With PBEsol+DMFT, we obtain for FeIr<sub>2</sub>Rh (space group I-4m2) a theoretical energy band gap of 0.00 eV.
With GW (G₀W₀@r²SCAN), we obtain for Ge2S3H2 (space group R-3) (-0.75% biaxial strain in the (0001) plane) a theoretical energy band gap of 4.53 eV.
Calculations on RbFeF<sub>6</sub> (space group R-3) with HSE06 yield a theoretical energy band gap of 3.49 eV.
Calculations on NbCu2 (space group Immm) with HSE06 yield a theoretical energy band gap of 0.00 eV.
As measured, unstrained BaSi2 (Pnma) has a band gap of 1.24 eV (diffuse reflectance). With HSE06, we obtain for orthorhombic BaSi<sub>2</sub> ((010)-plane biaxial strain: +1.5%) a theoretical energy band gap of 1.43 eV.
Calculations on Mn<sub>2</sub>IrRh<sub>2</sub>PtAl<sub>2</sub> (space group P-4m2) (P-4m2-ordered, unlike-pair fraction 100%) with HSE06 yield a theoretical energy band gap of 0.00 eV.
Calculations on CoCr<sub>2</sub>Se<sub>4</sub> (space group C2/m) ((001)-plane biaxial strain: +3%) with HSE06 yield a theoretical energy band gap of 0.00 eV.
Calculations on Sc2OS2 (space group P4/nmm) (+1.2% biaxial strain in the (001) plane) with SCAN yield a theoretical energy band gap of 0.15 eV.
With r²SCAN+rVV10, we obtain for Ta3B2 (space group P4/mbm) (+1.5% uniaxial strain along [100]) a theoretical energy band gap of 0.00 eV.
With LDA, we obtain for GeF<sub>4</sub> (space group I-43m) a theoretical energy band gap of 4.80 eV.
Calculations on Ca<sub>4</sub>La<sub>4</sub>Sb<sub>3</sub>As (space group Amm2) (using the Ba<sub>4</sub>La<sub>4</sub>Sb<sub>3</sub>As cell parameters) with HSE06 yield a theoretical energy band gap of 0.00 eV.
Calculations on CsRbSn<sub>2</sub>O<sub>3</sub> (space group R-3m) (+1.2% shear, axes [1-100] and [0001]) with HSE06 yield a theoretical energy band gap of 1.83 eV.
Calculations on ordered Mo<sub>0.75</sub>W<sub>0.25</sub>O<sub>3</sub> (space group Cm) ((001)-plane biaxial strain: +1%) with GW (G₀W₀@HSE06) yield a theoretical energy band gap of 3.71 eV.
With HSE06, we obtain for Y<sub>3</sub>LuSc<sub>2</sub>O<sub>9</sub> (space group P3m1) (using the La<sub>3</sub>LuSc<sub>2</sub>O<sub>9</sub> cell parameters) a theoretical energy band gap of 4.61 eV.
With PBEsol+DMFT, we obtain for CuBi2PtO6 (space group R3) a theoretical energy band gap of 2.01 eV.
Calculations on RbRuO3 (space group P21/c) (on the lattice of KRuO3) with HSE06 (remark: doubtful) yield a theoretical energy band gap of 2.21 eV.
Calculations on SnSi<sub>4</sub>Ge<sub>4</sub>C (space group Cm) (+2.25% equibiaxial strain in (100), other strain components zero) with vdW-DF3-opt1 yield a theoretical energy band gap of 0.00 eV.
With OFR2, we obtain for Cr<sub>2</sub>Pd<sub>3</sub>Pt<sub>5</sub> (space group Pm) (NM calculation) a theoretical energy band gap of 0.00 eV.
With r2SCAN, we obtain for Ti<sub>5</sub>PbSi<sub>2</sub> (space group I4/mcm) (using the Ti<sub>5</sub>GeSi<sub>2</sub> cell parameters) a theoretical energy band gap of 0.00 eV.
Calculations on TaAg (space group P4/nmm) (using the TaPd cell parameters) with HSE06 yield a theoretical energy band gap of 0.00 eV.
Calculations on Zr<sub>6</sub>FeGaSn (space group P-6) with LAK yield a theoretical energy band gap of 0.00 eV.
Calculations on WAg2Co (space group Cmcm) with HSE06 yield a theoretical energy band gap of 0.00 eV.
With OFR2, we obtain for MoSn<sub>2</sub>S<sub>4</sub>Se<sub>2</sub> (space group C2/m) a theoretical energy band gap of 0.00 eV.
With HSE06, we obtain for Ag2AlGaSe4 (space group I-4) a theoretical energy band gap of 1.89 eV.